r²SCAN+rVV10 predicts that a (102)-oriented Ag2BeSiTe4 surface (I-4, No. 82) has an electron affinity χ from a semilocal functional of 4.08 eV and an ionisation potential from a semi-local functional of 5.33 eV.

HSEsol gives Sr24Hf3ReO32 (Pm-3m, No. 221) (remark: the magnetic order is undecided) a net magnetic moment μ of 0.05 μB/atom.

r²SCAN+rVV10 predicts that LiBa3Pb3 (C2/m, No. 12) has an elongation of the equilibrium crystal habit of 1.15, a flatness of the crystal's equilibrium form of 1.106, a fractional area of the dominant set of symmetry-equivalent faces on the Wulff polyhedron of 28 %, a weighted surface energy of the Wulff shape of 0.57 J/m^2, a 5 nm particle formation energy of -0.530 eV/atom and an equilibrium morphology sphericity of 0.92.

HSE06 gives ordered MgSe0.2S0.8 (I4/mmm, No. 139) a computed E_gap of 3.53 eV.

the study of doping limits (r²SCAN+rVV10, against HSE06's band edges) gives ordered Mg0.75Cd0.25Se (P-43m, No. 215) an n-type doping limit below the CBM of -0.27 eV and a p-type doping limit relative to the valence band maximum of 0.27 eV.

RPBE gives the (0001) surface of Ba3Co10O17 (R-3m) a ΔE_H (RPBE) of -0.55 eV, a CH3 adsorption energy (RPBE) of 0.86 eV and a difference in adsorption energy (H minus CH3) calculated with the RPBE functional of -1.41 eV.

r²SCAN+rVV10 predicts that Tl2Ge2Se5 (C2/c, No. 15) has a cell volume per atom of 28.9 Å³ per atom. Measurements on it find a volume of 29.15 Å³/atom (diffraction).

r2SCAN gives a C interstitial defect in Cu8Ge3 (C2/m, No. 12) a single-atom carbon binding energy in the host of -2.87 eV, a relaxation volume Ω_rel of an interstitial carbon atom of 11.0 Å3 and a net spin moment change of the simulation cell after inserting one carbon atom of 0.00 μ_B.

r2SCAN predicts that Mn24Fe5 (Fmm2, No. 42) (remark: the magnetic order is undecided) has a largest atomic magnetic moment of 3.49 μ_B, a magnetization of 0.00 T and an abs(P(EF)) of 0.00 %.

r2SCAN predicts that TlSr7Mg16O24 (Fmmm, No. 69) has a cell volume per atom of 12.2 Å³ per atom.

r²SCAN+rVV10 gives Sc2SiSe (Cmcm, No. 63) a crystal density of 4.30 g/cm3, an energy relative to the most stable decomposition products of 0 meV atom⁻¹, an E_coh per atom of 5.39 eV/atom and a DOS at the Fermi level of 0.44 per eV per atom.

r2SCAN gives Mg2Te3O8 (C2/c, No. 15) a STH level depth of 2.02 eV and a stabilisation energy of the self-trapped hole relative to the delocalised hole of 0.723 eV.

r2SCAN predicts that BaTi2O5 (C2) has a ΔEf of -3.39 eV/atom.

r2SCAN gives Pd7InSi2 (I4/mmm, No. 139) a cell volume per atom of 15.5 Å³ per atom.

r2SCAN predicts that AlIrO4 (P21/c) has a largest atomic magnetic moment of 0.42 μ_B, a magnetization of 0.00 T, an abs(P(EF)) of 0.00 % and an energy of the lowest non-ferromagnetic order relative to the ferromagnetic state of -15 meV per magnetic atom.

r2SCAN predicts that ZnSnBi2 (I-42d, No. 122) has a ΔEf of 0.04 eV/atom.

r2SCAN gives Hf2TiN2 (R-3m, No. 166) a K0 of 214 GPa.

a search for surface states (r²SCAN+rVV10) gives GeTe2 (I-42d, No. 122) (remark: a narrow gap among heavy atoms, without spin-orbit coupling) a surface band gap (semilocal DFT) of 0.40 eV.

r2SCAN gives Ag24Sb7NS32 (Cm, No. 8) a ΔEf of -0.11 eV/atom.

r2SCAN predicts that Y15AlZr16O56 (R-3m, No. 166) has a net magnetic moment μ of 0.00 μB/atom.

r2SCAN gives Sr7Mn4GeSb4O24 (P1, No. 1) a net magnetic moment μ of 0.40 μB/atom.

r²SCAN+rVV10 gives a (01-15)-oriented Sc3SbTe2 surface (R-3m, No. 166) a work function φ of 2.99 eV.

r2SCAN predicts that a C interstitial defect in Sc3Zr5N8 (R-3m, No. 166) has a net spin moment change of the simulation cell after inserting one carbon atom of 0.00 μ_B.

r2SCAN gives Mg3TiO2(BO3)2 (P2_1/m, No. 11) a net magnetic moment μ of 0.00 μB/atom.